According to HSE06, ordered Hg0.75Cd0.25Te [P-43m] has a calculated Eg (direct) of 0.33 eV.

At the HSE06 level, Al2 Ba3 O6 [I4/mmm] shows a calculated Eg (direct) of 3.05 eV.

At the r2SCAN+U level, SrBiGaTiO6 [R3] shows a calculated Eg (direct) of 3.82 eV.

At the HSE06 level, As2 S5 Sr2 [Pca2_1] shows a calculated Eg (direct) of 1.93 eV and a calculated electronic band gap Eg with SOC included of 1.92 eV.

According to HSE06, Ba7 Ir6 O19 [C2/m] has a calculated Eg (direct) of 1.11 eV.

At the HSE06 level, Al4 Ca1 O8 Pb1 [P2_1] shows a calculated Eg (direct) of 5.13 eV.

At the r2SCAN level, chalcopyrite CuGaS2 [I-42d] (spin-restricted) shows a calculated Eg (direct) of 1.25 eV. Experiment gives CuGaS2 (chalcopyrite, I-42d) a band gap of 2.4 eV.

According to HSE06, Mn2VO5 [Pnma] has a calculated Eg (direct) of 2.26 eV.

According to r2SCAN+U, Fe3 O8 Si2 [P2_1/c] has a calculated Eg (direct) of 1.40 eV.

According to HSE06, triclinic CaGe2O5 has a calculated Eg (direct) of 4.64 eV, a calculated electronic band gap Eg with SOC included of 4.61 eV, a ρ_calc of 4.82 g/cm³ and a signed distance to the hull of all other phases (positive above) of 3 meV per atom. In the lab, CaGe2O5 (phase not stated) shows a density of 4.86 g/cm³.

At the HSE06 level, 2H-WTe2 shows a calculated Eg (direct) of 1.35 eV.

At the r2SCANh level, NaCl-type GaN shows a calculated Eg (direct) of 4.24 eV, a ρ_calc of 7.49 g/cm³ and a signed distance to the hull of all other phases (positive above) of 477 meV per atom. In the lab, GaN (P63mc) shows a band gap of 3.34 eV. In the lab, GaN (zincblende, wurtzite) shows a density of 6.1 g/cm³ (300 K).

At the r2SCANh level, Sr4ZrSn5O16 [Cm] shows a calculated Eg (direct) of 3.70 eV, a calculated electronic band gap Eg with SOC included of 3.60 eV, a ρ_calc of 5.33 g/cm³ and a signed distance to the hull of all other phases (positive above) of 155 meV per atom.

According to HSE06, β-Ga2O3 [C2/m] has a calculated Eg (direct) of 4.20 eV and a calculated electronic band gap Eg with SOC included of 4.18 eV. Experiment gives Ga2O3 (C2/m) a smallest direct gap of 4.9 eV (β, ARPES) and a band gap of 4.9 eV (direct).

At the HSE06 level, Cl8 Sn1 Sr3 [I4/mmm] shows a calculated Eg (direct) of 5.07 eV and a calculated electronic band gap Eg with SOC included of 4.55 eV.

At the r2SCANh level, perovskite SrBiO3 shows a calculated Eg (direct) of 2.16 eV, a ρ_calc of 7.46 g/cm³ and a signed distance to the hull of all other phases (positive above) of 4 meV per atom.